Calculated properties

Au2Nb2SeS5 (Cm) by WC -> density of states within about 0.2 eV of the Fermi level 0.054 states/eV per atom
ZnNi8 (I4/mmm, No. 139), uniaxial [110] strain of -2% by r²SCAN -> density of states within about 0.2 eV of the Fermi level 1.148 states/eV per atom, spin polarisation near the Fermi level -70.53 %, largest spin moment on one atom 0.613 μB
Al4Pt5Mg (P4/mmm, No. 123) by r²SCAN-L -> density of states within about 0.2 eV of the Fermi level 0.371 states/eV per atom
Ag2Cu3Pt2 (R3m, No. 160) by vdW-DF2 -> density of states within about 0.2 eV of the Fermi level 0.341 states/eV per atom
InIrCa2O6 (C2/m, No. 12) by r²SCAN -> density of states within about 0.2 eV of the Fermi level 0.409 states/eV per atom, spin polarisation near the Fermi level -99.86 %, largest spin moment on one atom 1.164 μB
HgSnSeTe (Amm2) by rVV10 -> density of states within about 0.2 eV of the Fermi level 0.428 states/eV per atom, mean Fermi velocity 8.541 10⁵ m/s
Fe4C2AsSe (P-6m2) by r²SCAN -> density of states within about 0.2 eV of the Fermi level 0.559 states/eV per atom, spin polarisation near the Fermi level -33.76 %, largest spin moment on one atom 2.456 μB
Mn2PdFeN (P4/mmm, No. 123) by GGA-PBEsol -> density of states within about 0.2 eV of the Fermi level 1.048 states/eV per atom, spin polarisation near the Fermi level -11.22 %, largest spin moment on one atom 2.755 μB, magnetocrystalline anisotropy (positive for an easy axis) 0.023 meV/atom, magnetocrystalline anisotropy per volume (positive for an easy axis) 0.337 MJ/m³, orbital moment of the most magnetic element 0.010 μB
Ag7Pt (Fm-3m, No. 225) by DFT-LDA -> density of states within about 0.2 eV of the Fermi level 0.240 states/eV per atom
PtMn3 (Pm-3m, No. 221) by WC (remark: not the ground state) -> density of states within about 0.2 eV of the Fermi level 1.187 states/eV per atom, mean Fermi velocity 3.605 10⁵ m/s, spin polarisation near the Fermi level 16.24 %, largest spin moment on one atom 0.567 μB [expt.: ordered moment 3 μB (for Mn, give or take 0.3, at 77 K, by neutron diffraction, on a powder)]
SnInCa (P6_3/mmc, No. 194), at p = 2 GPa by HISS -> density of states within about 0.2 eV of the Fermi level 0.239 states/eV per atom
Sc2SbSe (R-3m), -2.4% biaxial strain in the (11-20) plane by DFT-LDA -> density of states within about 0.2 eV of the Fermi level 0.494 states/eV per atom, mean Fermi velocity 4.835 10⁵ m/s
Ga2ZnV (I-4m2, No. 119), +2.4% [001] uniaxial strain, lateral dimensions fixed by r²SCAN -> density of states within about 0.2 eV of the Fermi level 0.425 states/eV per atom, mean Fermi velocity 4.252 10⁵ m/s, energy relative to the unstrained cell 5.806 meV/atom, uniaxial stress, positive in tension 5.184 GPa
In2Pd2AgNi (P3m1, No. 156), (11-20) biaxial strain, ε_∥ = +2%, ε_⊥ = 0 by HISS -> density of states within about 0.2 eV of the Fermi level 0.309 states/eV per atom, energy relative to the unstrained cell 10.54 meV/atom, mean in-plane stress, positive in tension 4.989 GPa
ordered BeSn0.5Ge0.5Bi2 (I-4, No. 82) by r²SCAN -> density of states within about 0.2 eV of the Fermi level 0.043 states/eV per atom
Cu4PdSr (P-6m2, No. 187), (0001)-plane biaxial strain: +1.5% by HSE12s -> density of states within about 0.2 eV of the Fermi level 0.223 states/eV per atom
AlMn3Ta2 (P4/mmm, No. 123), (110)-plane biaxial strain: -2.4% by rMS-RPBEl -> density of states within about 0.2 eV of the Fermi level 0.622 states/eV per atom, spin polarisation near the Fermi level -71.44 %, largest spin moment on one atom 0.979 μB, energy relative to the unstrained cell 22.42 meV/atom, mean in-plane stress, positive in tension -11.27 GPa
NiCoFe5Mn (Immm, No. 71), (001)-plane biaxial strain: +3% by GGA-PBEsol -> density of states within about 0.2 eV of the Fermi level 1.171 states/eV per atom, spin polarisation near the Fermi level -9.83 %, largest spin moment on one atom 2.445 μB, mean in-plane stress, positive in tension 6.855 GPa
SnZnTi (P6_3/mmc, No. 194) by r²SCAN+D3(BJ)-ATM -> density of states within about 0.2 eV of the Fermi level 0.627 states/eV per atom, spin polarisation near the Fermi level 38.45 %, largest spin moment on one atom 0.903 μB
InLi6Ba2 (P-3m1, No. 164), +3% [0001] uniaxial strain, lateral dimensions fixed by r²SCAN+D3(BJ)-ATM (remark: doubtful: the k-mesh, or the interpolation on it, may be too coarse) -> density of states within about 0.2 eV of the Fermi level 0.508 states/eV per atom
Fe2Si (P-3m1, No. 164) by LDA+SOC -> density of states within about 0.2 eV of the Fermi level 0.693 states/eV per atom, largest spin moment on one atom 2.390 μB, largest orbital moment on one atom, in size 0.049 μB
Hf6NO (R-3) by AM05 -> density of states within about 0.2 eV of the Fermi level 0.496 states/eV per atom
ZnPdSrAs2 (I-4m2, No. 119) by GGA-PBEsol -> density of states within about 0.2 eV of the Fermi level 0.442 states/eV per atom
Ru8Nb (I4/mmm, No. 139) by r²SCAN -> density of states within about 0.2 eV of the Fermi level 1.045 states/eV per atom